How well do first-principles methods describe Cs2LiGaF6 (P-3m1)?

Lattice constant a: calculated: GGA-PBEsol 6.196 Å | expt.: 6.249 Å
Volume: calculated: GGA-PBEsol 16.86 Å³/atom; DFT-LDA 15.61 Å³/atom; GGA-PBE 18.23 Å³/atom; PET-MAD-S 1.6 (machine-learned potential) 16.87 Å³/atom; r2SCAN+rVV10 16.42 Å³/atom; r²SCAN 16.97 Å³/atom; HSE 17.62 Å³/atom; PBE0 17.59 Å³/atom | expt.: 17.20 Å³/atom (diffraction)
Lattice constant c: calculated: GGA-PBEsol 5.073 Å | expt.: 5.086 Å